Comparing methods with experiment: volume

C2H8ONI (P-1). Experiment gives 10.55 Å³/atom (150 K, diffraction). Calculations give 10.24 Å³/atom with r2SCAN+rVV10.

LiBiF6 (R-3). Experiment gives 13.55 Å³/atom (diffraction). Calculations give 13.64 Å³/atom with PBEsol, 15.26 Å³/atom with PBE and 12 Å³/atom with LDA.

(NH4)2HAsO4 (P21/c). Measurements give 9.01 Å³/atom (293 K, diffraction). Calculations give 8.73 Å³/atom with r2SCAN+rVV10.

orthorhombic Ru2Ge3. Measurements give 15.11 Å³/atom (diffraction). Calculations give 15.18 Å³/atom with r2SCAN, 14.94 Å³/atom with HSE06 and 14.67 Å³/atom with LDA.

C5H3BrN2S (P21/c). Measurements give 13.05 Å³/atom (100 K, diffraction). Calculations give 12.59 Å³/atom with r2SCAN+rVV10.

C2H5BrN6PbS (P21/c). Experiment gives 12.84 Å³/atom (293 K, diffraction). Calculations give 12.58 Å³/atom with r2SCAN+rVV10.

PdAsSe (P213). In the lab it is 18.87 Å³/atom (diffraction). Calculations give 18.35 Å³/atom with LDA, 18.71 Å³/atom with PBEsol and 19.65 Å³/atom with PBE.

V3As2 (P4/m). Measurements give 14.78 Å³/atom (diffraction). Calculations give 15.08 Å³/atom with r2SCAN, 14.11 Å³/atom with PBEsol and 14.64 Å³/atom with PBE.

Ag4MnSb2S6 (P21/c). In the lab it is 21.16 Å³/atom (diffraction), 21.34 Å³/atom (100 K, diffraction) and 21.44 Å³/atom (diffraction). Calculations give 21.72 Å³/atom with r2SCAN.

ScVO2(SeO3)2 (P21/c). In the lab it is 13.42 Å³/atom (298 K, diffraction) and 14.49 Å³/atom (298 K, diffraction). Calculations give 13.14 Å³/atom with r2SCAN+rVV10, 13.58 Å³/atom with r2SCAN and 14.91 Å³/atom with HSE06.

β-MnNi. In the lab it is 13.23 Å³/atom (diffraction). Calculations give 11.81 Å³/atom with PBEsol, 12.45 Å³/atom with r2SCAN and 11.31 Å³/atom with LDA.

K2AgI3 (Pnma). Measurements give 38.52 Å³/atom (diffraction). Calculations give 37.99 Å³/atom with HSEsol and 37.86 Å³/atom with r2SCAN+rVV10.

Nd3NbO7 (Cmcm). Experiment gives 14.20 Å³/atom (diffraction). Calculations give 14.27 Å³/atom with HSE06 and 14.32 Å³/atom with r2SCAN.

C12S2Cl10 (C2/c). Experiment gives 18.77 Å³/atom (298 K, diffraction). Calculations give 17.81 Å³/atom with r2SCAN+rVV10.

orthorhombic LiCuVO4. In the lab it is 10.26 Å³/atom (diffraction). Calculations give 10.13 Å³/atom with r2SCAN, 10.06 Å³/atom with PBEsol and 9.59 Å³/atom with LDA.

C6H9CdCl2N3S (P-1). Measurements give 12.17 Å³/atom (150 K, diffraction). Calculations give 11.03 Å³/atom with LDA, 11.79 Å³/atom with r2SCAN+rVV10 and 11.92 Å³/atom with rVV10.